Simulation summary

Compound; Space group; experimental value; Functional; Average volume per atom [Å³/atom]
Ba₅As₂O₂; P4/mmm; -; r²SCAN; 31.1
Hf₂Te₃; R-3; -; r2SCAN+rVV10; 27.6
YS2; P21/c; -; HSE06; 20.0
NiNb₂O₆; C2/c; NiNb2O6 (Pbcn): volume 11.09 Å³/atom (diffraction); r2SCAN+U; 14.7
NaBiTe2; R-3m; -; r2SCAN+rVV10; 32.3
MgAg₅; Cmmm; -; r²SCAN; 17.4
Nb2Te; C2/m; -; r²SCAN; 20.8
Ti₃CBi; Pm-3m; -; r²SCAN; 15.8
Fe₆GaTi₅O₁₈; P1; -; r2SCAN+U; 10.5
Hf₂SnN MAX phase; -; -; r²SCAN; 16.6
Tb₃MgCd₂; Cmmm; -; r²SCAN; 26.5
Sn₃Te₄; Pm-3m; -; r²SCAN; 33.2
β-TaON; P21/c; volume 10.66 Å³/atom (diffraction); r2SCAN+rVV10; 10.6
Zr₂CoCuSn₂; P3m1; -; r²SCAN; 18.7
SrNb₂O₄; Pbcm; -; r²SCAN; 13.4
Ca₄Os₆O₁₉; I23; -; r²SCAN; 12.8